Calculated properties

compound	symmetry	case	functional	remark	result	observed
SnS	P3m1	(0001) in-plane biaxial strain of +1.5%, no out-of-plane cell relaxation	HSE06 hybrid DFT	-	computed smallest direct gap 1.722 eV	unstrained SnS (alpha-SnS, orthorhombic Pnma): smallest direct gap = 1.39 eV (single crystal, 27 K, spectroscopic ellipsometry)
LuCN2F	Cmcm	-	TASK	-	computed smallest direct gap 4.168 eV	-
CaAuAs	P63mc	-	HSE06 hybrid DFT	doubtful: it includes the strain energy of another functional's geometry	energy of formation -0.94 eV per atom	-
CsYIn2Br6	R3	-	HISS	without LO-TO splitting	top optical phonon 183 cm⁻¹	-